Calculated properties

Bi2GeO5 [Cmc21, No. 36] by HSE06 hybrid DFT -> volume 14.9 Å³/atom; vs measured: volume = 14.46 Å³/atom (diffraction)
yttrium zirconium nitride Y17Zr2N21 [P4/mmm, No. 123] by r2SCAN meta-GGA -> volume 14.7 Å³/atom
magnesium nickel vanadium oxide Mg12Ni23VO36 [Amm2, No. 38] by r2SCAN+U -> volume 9.2 Å³/atom
potassium titanium tungsten sulfide K12Ti11WS30 [P1, No. 1] by r2SCANh -> volume 24.2 Å³/atom
potassium tungsten telluride KW6Te8 [R-3, No. 148] by r2SCAN meta-GGA -> volume 26.7 Å³/atom
BaHf(BO3)2 [R-3, No. 148] by r2SCAN meta-GGA -> volume 13.0 Å³/atom; vs measured: BaHf(BO3)2 (R3c): volume = 13.00 Å³/atom (295 K, diffraction)
rubidium calcium hafnium oxide Rb2CaHfO4 [P2/c, No. 13] by r2SCAN+rVV10 -> volume 15.8 Å³/atom
V3WRe4OsAl [I4/mmm, No. 139] by r2SCAN meta-GGA -> volume 14.1 Å³/atom
Co3Ge2S2 [R-3m] by r2SCAN meta-GGA -> volume 13.6 Å³/atom
cobalt hafnium silicide Co2HfSi [P63/mmc, No. 194] by r2SCAN meta-GGA -> volume 12.8 Å³/atom
Pd-Au-Sn compound Pd5AuSn2 [P4/mmm, No. 123] by DFT (PBEsol) -> volume 16.0 Å³/atom
Ti14Ge3N12 [P-6m2] by r2SCAN meta-GGA -> volume 10.7 Å³/atom